MgZnO2(11-20) slab [No. 156], slab thickness = 8.2 Å | DFT-PBEsol | theoretical energy gap: 2.14 eV [expt.: MgZnO2 (alloy, P63mc): band gap = 4.5 eV (film)]